## monoclinic Mo2 Te6 W1 [C2/m], (001) in-plane biaxial strain of +2.4%, no out-of-plane cell relaxation
HSE06 results
calculated Eg: 0.00 eV

## θ-Ni2Si
AM05 results
calculated Eg: 0.00 eV
expt.: Ni2Si (Pnma): band gap 0 eV (metallic, no gap)

## rhombohedral Fe1 O3 Tl1 [R-3], applied [1-100]–[11-20] shear of +1.5%
PBEsol results
calculated Eg: 0.00 eV

## tetragonal Fe1 Mo4 [I4/m]
TM results
calculated Eg: 0.00 eV

## NO2 [P-1], at 4.5 GPa
HSE06+D3 results
calculated Eg: 3.89 eV

## orthorhombic S4 Sn1 W1 [Pmmn]
r2SCAN results
calculated Eg: 0.00 eV

## orthorhombic Mo1 Nb1 S4 [Pmmn]
r2SCAN+D3(BJ) results
calculated Eg: 0.00 eV

## monoclinic Bi1 O6 Pb2 Ta1 [C2/m]
HSE06@PBE results
calculated Eg: 2.66 eV

## tetragonal Ba2 Bi1 N4 V1 [P4mm], at 4 gigapascals
r2SCAN results
calculated Eg: 0.00 eV

## YPd2Zn [P63/mmc]
rMS-RPBEl results
calculated Eg: 0.00 eV

## tetragonal Ga2 Te5 [I4/m], applied [001]–[100] shear of +2.25%
PBEsol results
calculated Eg: 0.73 eV
expt.: Ga2 Te5 (I4/m): smallest direct gap 1.36 eV (film, optical absorption corrected for scattering)

## LaAgW2O8 [I-4], +0.5% uniaxial strain along [110]
HSE06 results
calculated Eg: 4.77 eV

## Pb2Sn4MgCdTe8 [Fmmm]
SOGGA results
calculated Eg: 0.00 eV

## triclinic C2H7N3O2 [P-1]
HISS results
calculated Eg: 5.67 eV

## monoclinic Na2 Se5 [C2/m]
B1WC results
calculated Eg: 1.10 eV

## Ni2Cu2In5Bi [P3m1], on the lattice of Ni2Ag2In5Bi
HSE12s+SOC results
calculated Eg: 0.00 eV